{"formula": "ZnTe", "sg": "F-43m", "case": "(110) surface, 8.7 Å film", "xc": "GLLB-SC", "computed direct gap Eg,dir [eV]": 2.863, "experimental value": "bulk ZnTe (F-43m): band gap = 2.26 eV (bulk)"}
{"formula": "HfZrN2", "sg": "P3m1", "xc": "PET-OMAD-S (machine-learned potential)", "VRH shear modulus G [GPa]": 145.4, "VRH-averaged elastic modulus E [GPa]": 366.3, "elastic stiffness constant C11 [GPa]": 435.2, "elastic stiffness constant C12 [GPa]": 139.8, "elastic stiffness constant C13 [GPa]": 187.5, "elastic stiffness constant C33 [GPa]": 387.9}
{"formula": "(010)-oriented wolframite-type ScTaO4 surface", "sg": "P2/c", "case": "17.0 Å thick", "xc": "B3LYP", "ionization potential [eV]": 8.19}
{"formula": "(11-20)-oriented trigonal Ca1 Ga1 Ge1 H1 surface", "sg": "P3m1", "case": "10.4 Å thick", "xc": "optB86b-vdW", "E_vac − E_CBM [eV]": 3.76}
{"formula": "tetragonal ordered Sn0.5Si0.5C", "sg": "P-4m2", "xc": "LAK", "E_mix (ref. SnC and SiC, both F-43m) [meV per atom]": 139.4}
{"formula": "orthorhombic PdSi", "case": "Ag_Pd, substituted fraction x = 1/16", "xc": "rev-vdW-DF2", "electronic DOS in a window of about ±0.4 eV centered on the Fermi energy [states/eV per atom]": 0.287}
{"formula": "Ge-I", "xc": "Tersoff (force field)", "volume per atom [Å^3/atom]": 22.6, "experimental value": "volume = 22.64 Å³/atom (298 K, diffraction)"}
{"formula": "tetragonal Ba3 Ca1 Cl4 F4", "sg": "I4mm", "case": "neutral v_Cl (13-fold site), 24-atom supercell, referenced to the pure elements", "xc": "WC", "remark": "doubtful: it includes the strain energy of another functional's geometry", "ΔEf [eV]": 4.47}
{"formula": "awaruite (Ni3Fe)", "case": "Zn_Fe, 25% Zn substitution", "xc": "DFT (PBEsol)", "a-axis length [Å]": 3.492, "mean distance between the dopant and its 12 nearest neighbours [Å]": 2.490, "volume change per atom [%]": 0.463}
{"formula": "monoclinic Ag2CuSn intermetallic", "sg": "Pm", "case": "(010) face, 16.0 Å thick", "xc": "MACE-MPA-0 (machine-learned potential)", "E_surf [J/m²]": 0.61}
{"formula": "molybdomenite (PbSeO3)", "case": "sheet, thickness 1 layer", "xc": "DFT (LDA)", "remark": "doubtful", "mh* (harmonic average over directions) [mₑ]": 2.474}
{"formula": "In5AlGa2P3Sb5", "sg": "Pm", "xc": "DFT (r2SCAN)", "E_form [eV atom⁻¹]": -0.25}
{"formula": "trigonal InGaAlSb3 (indium gallium aluminum antimonide)", "sg": "P3m1", "case": "neutral v_Al, calculated in a cell of 24 atoms", "xc": "DFT (PBEsol)", "mean outward relaxation of the nearest neighbours around the defect [Å]": -0.488, "largest host-atom relaxation distance [Å]": 1.872}
{"formula": "monoclinic InGa2Al3P6 (indium gallium aluminum phosphide)", "sg": "Cm", "case": "Zn_Ga (site 2 of 2), substituted fraction x = 1/6", "xc": "DFT (LDA)", "remark": "doubtful: it includes the strain energy of another functional's geometry", "substitution energy [eV]": 0.90}
{"formula": "TaWS4", "sg": "Cm", "case": "sheet, 3 layers", "xc": "rVV10", "work function φ [eV]": 5.96}
{"formula": "cubic perovskite PbSnO3", "sg": "Pm-3m", "case": "neutral Pb vacancy, 40-atom cell, from the pure elements", "xc": "LAK", "ΔEf [eV]": 5.23}
{"formula": "Ag", "case": "(0001) film, ≈7-Å-thick layer", "xc": "DFT (PBE)", "electronic DOS in a window of about ±0.2 eV centered on the Fermi energy [states/eV per atom]": 0.302}
{"formula": "monoclinic Ga1 In2 S1 Se2", "sg": "Cm", "case": "sheet, 2L", "xc": "PBE+D3", "remark": "doubtful", "ionization potential [eV]": 5.62}
{"formula": "cubic ScB12 (scandium boride)", "sg": "Fm-3m", "case": "(001) face, 7.4 Å thick", "xc": "r²SCAN+rVV10", "remark": "doubtful: it includes the strain energy of another functional's geometry", "E_surf [J/m²]": 4.33}
{"formula": "Ge2BiSbTeSe4", "sg": "Cm", "xc": "DFT (PBEsol)", "remark": "doubtful: the cell and its end members may not have kept one structure", "E_mix (ref. Ge2BiSbTe5 and Ge2BiSbSe5, both Cm) [meV per atom]": -1.113}
{"formula": "monoclinic ordered CdAs0.5P1.5", "sg": "C2", "xc": "PET-OMAD-S (machine-learned potential)", "E_form [eV atom⁻¹]": -0.08}
{"formula": "trigonal CaBe2As2 (calcium beryllium arsenide)", "sg": "P-3m1", "case": "(11-20) face, 11.4 Å thick", "xc": "optB86b-vdW", "E_vac − E_CBM [eV]": 3.02}
{"formula": "monoclinic BaPbSn2F8 (barium lead tin fluoride)", "sg": "C2/m", "case": "sheet, 2L", "xc": "rev-vdW-DF2", "E_vac − E_CBM [eV]": 2.16}
{"formula": "RbAg4In6", "sg": "P-6m2", "xc": "r²SCAN+D3(BJ)", "electronic DOS in a window of about ±0.4 eV centered on the Fermi energy [states/eV per atom]": 0.305}